Calculated properties

Within MACE-MPA-0 (a learned potential that was trained on PBE), at its own relaxed structure and not DFT's, C15 YIr2 (Fd-3m) is found to have a volume of 18.2 Å³ per atom. Measurements on it find a volume of 17.58 Å³/atom (diffraction). lacunar spinel GaV4S8 (F-43m) was studied in r2SCAN+D3, where its volume equals 17.2 Å³ per atom. As measured, GaV4S8 (F-43m) has a volume of 17.34 Å³/atom (diffraction). scheelite hafnium germanate was studied in r2SCAN+rVV10, where its volume equals 10.3 Å³ per atom. As measured, HfGeO4 (I41/a) has a volume of 10.34 Å³/atom (diffraction). Magnéli phase V5O9 (P-1) was studied in LDA, where its volume equals 9.2 Å³ per atom. In experiments on it, the volume is 9.99 Å³/atom (diffraction). Within SCAN, D022 titanium trialuminide (I4/mmm) is found to have a volume of 15.6 Å³ per atom. anti-La2O3-type Mg3Sb2 was studied in vdW-DF3-opt2, where its volume equals 26.1 Å³ per atom. In experiments on Mg3Sb2 (P-3m1), the volume is 26.18 Å³/atom (diffraction). Within optB86b-vdW, mixed-valence perovskite CsAuCl3 is found to have a volume of 29.5 Å³ per atom. Experimentally, it has a volume of 30.49 Å³/atom (diffraction). Within vdW-DF-cx, Fe2CoGa (F-43m) is found to have a volume of 11.3 Å³ per atom. In experiments on Fe2CoGa (Fm-3m), the volume is 11.99 Å³/atom (diffraction). C15 NbCo2 was studied in PBEsol, where its volume equals 12.2 Å³ per atom. When it is measured, the volume is 12.95 Å³/atom (diffraction). Within r2SCANh, orthorhombic Ba2SmInTe5 (Cmc2_1) is found to have a volume of 37.5 Å³ per atom. In the lab, it shows a volume of 35.76 Å³/atom (153 K, diffraction). rhombohedral perovskite cesium trichlorogermanate was studied in vdW-DF2, where its volume equals 33.9 Å³ per atom. Within r2SCAN0, NdAlGe (I41md) is found to have a volume of 22.0 Å³ per atom. half-Heusler GdPdBi was studied in vdW-DF2, where its volume equals 28.6 Å³ per atom. Within revTPSS, orthorhombic germanium disulphide (remark: it relaxed far from the starting structure) is found to have a volume of 28.9 Å³ per atom. When it is measured, the volume is 24.82 Å³/atom (diffraction). Within HSEsol, La3S4 (I-43d) is found to have a volume of 22.9 Å³ per atom. As measured, it has a volume of 23.52 Å³/atom (diffraction). Within PBE, rhombohedral cadmium dichloride (CdCl2) (R-3m) is found to have a volume of 29.7 Å³ per atom. In the lab, it shows a volume of 24.94 Å³/atom (diffraction). HoAu3 (Pmmn) was studied in SCAN, where its volume equals 19.0 Å³ per atom. Experimentally, it has a volume of 19.13 Å³/atom (diffraction). L12 ScAl3 (Pm-3m) was studied in rVV10, where its volume equals 17.2 Å³ per atom. CrS (C2/c) was studied in LAK, where its volume equals 18.3 Å³ per atom. Experimentally, CrS (P63/mmc) has a volume of 14.81 Å³/atom (diffraction). RbFeMo2O8 (P-3m1) was studied in r2SCAN+D3 (remark: D3 may have made this false), where its volume equals 18.0 Å³ per atom. Within BLYP, rock-salt ThN (Fm-3m) is found to have a volume of 18.0 Å³ per atom. When ThN (Fm-3m) is measured, the volume is 17.01 Å³/atom (diffraction). monoclinic CsInTe2 (C2/c) was studied in LAK, where its volume equals 46.1 Å³ per atom. As measured, it has a volume of 42.56 Å³/atom (293 K, diffraction). Within revPBE+D3, monoclinic GdCd4O(BO3)3 (Cm) is found to have a volume of 12.2 Å³ per atom. As measured, it has a volume of 12.04 Å³/atom (293 K, diffraction). chalcopyrite AgGaSe2 (I-42d) was studied in BEEF-vdW, where its volume equals 26.5 Å³ per atom. As measured, AgGaSe2 (I-42d) has a volume of 24.26 Å³/atom (diffraction). orthorhombic Ni4B3 was studied in r2SCAN+D3, where its volume equals 8.1 Å³ per atom. Experimentally, it has a volume of 8.36 Å³/atom (diffraction). rutile zinc(II) fluoride (P4_2/mnm) was studied in r2SCAN+D4, where its volume equals 11.4 Å³ per atom. In the lab, it shows a volume of 11.56 Å³/atom (diffraction). Within B3LYP, orthorhombic lutetium monosilicide (LuSi) (Cmcm) is found to have a volume of 20.6 Å³ per atom. monoclinic K2AgIn3Se6 (C2/c) was studied in rev-vdW-DF2, where its volume equals 30.4 Å³ per atom. In experiments on it, the volume is 29.69 Å³/atom (293 K, diffraction). Within PBE0, tetragonal Ca2ZnSi2O7 (P-42_1m) is found to have a volume of 12.8 Å³ per atom. Measurements on Ca2ZnSi2O7 (P-421m) find a volume of 12.80 Å³/atom (diffraction). B2 HfRu was studied in BLYP, where its volume equals 17.8 Å³ per atom. When it is measured, the volume is 16.77 Å³/atom (diffraction). Within AM05, zinc-blende AlP (F-43m) is found to have a volume of 20.6 Å³ per atom. Within r2SCAN, at 300 K with vibrations, cubic PrFe4P12 (Im-3) is found to have a volume of 14.1 Å³ per atom. In experiments on PrFe4P12 (Im-3), the volume is 14.03 Å³/atom (diffraction).